Calculated properties

Within GW (G0W0 from PBE), lanthanum yttrium oxide (space group P3m1) (+3% uniaxial deformation along [11-20], cell otherwise fixed) is found to have a calculated direct gap Eg,dir of 5.796 eV. Within PBE0, Pb2SnTiO6 (space group P4mm) is found to have a calculated direct gap Eg,dir of 4.061 eV. ordered ZnS₀.₅Se₀.₅ (space group P3m1) (uniaxial strain ∥ [0001]: -0.75%) was studied in HSE06@PBE, where its calculated direct gap Eg,dir equals 2.671 eV. rock-salt SrSe (space group Fm-3m) was studied in DFT-PBEsol, where its calculated direct gap Eg,dir equals 2.707 eV. Experimentally, it has a smallest direct gap of 4.47 eV (NaCl type, single crystal, 2 K, direct gap at X point). Within DFT-PBEsol, ordered Au₃Ga₀.₅Al₀.₅F₆ (space group R-3m) (remark: doubtful: the gap is so narrow that the bands may be crossed or inverted) is found to have a calculated direct gap Eg,dir of 0.039 eV. Within GW (G0W0 from PBEsol), SnSi₅C₆ (space group P3m1) is found to have a calculated direct gap Eg,dir of 3.377 eV. Within PBE+D3(BJ), AlB₃N₄ (space group Pmm2) (at a pressure of 1.5 GPa) is found to have a calculated direct gap Eg,dir of 2.624 eV. Within HSE06@PBE, ordered ZnS₀.₂₅Se₀.₅Te₀.₂₅ (space group P3m1) (biaxially strained by +2.4% in the (0001) plane, cell otherwise fixed) is found to have a calculated direct gap Eg,dir of 1.159 eV. Within GW (G0W0 from LDA), RbNaHI (space group P4mm) (uniaxial strain ∥ [001]: +1%) is found to have a calculated direct gap Eg,dir of 5.641 eV. ordered W₀.₅Mo₀.₅S₂ (space group P-6m2) was studied in DFT-PBE, where its calculated direct gap Eg,dir equals 1.505 eV. Experimentally, W0.5Mo0.5S2 (alloy, P63/mmc) has a smallest direct gap of 1.92 eV (80 K, reflectance). Within HSE06@PBE, HfSiC₂ (space group P6₃mc) (uniaxial strain ∥ [11-20]: -3%) is found to have a calculated direct gap Eg,dir of 1.534 eV. A freestanding sheet of tungsten diselenide was studied in PBE0@PBE, where its calculated direct gap Eg,dir equals 2.868 eV.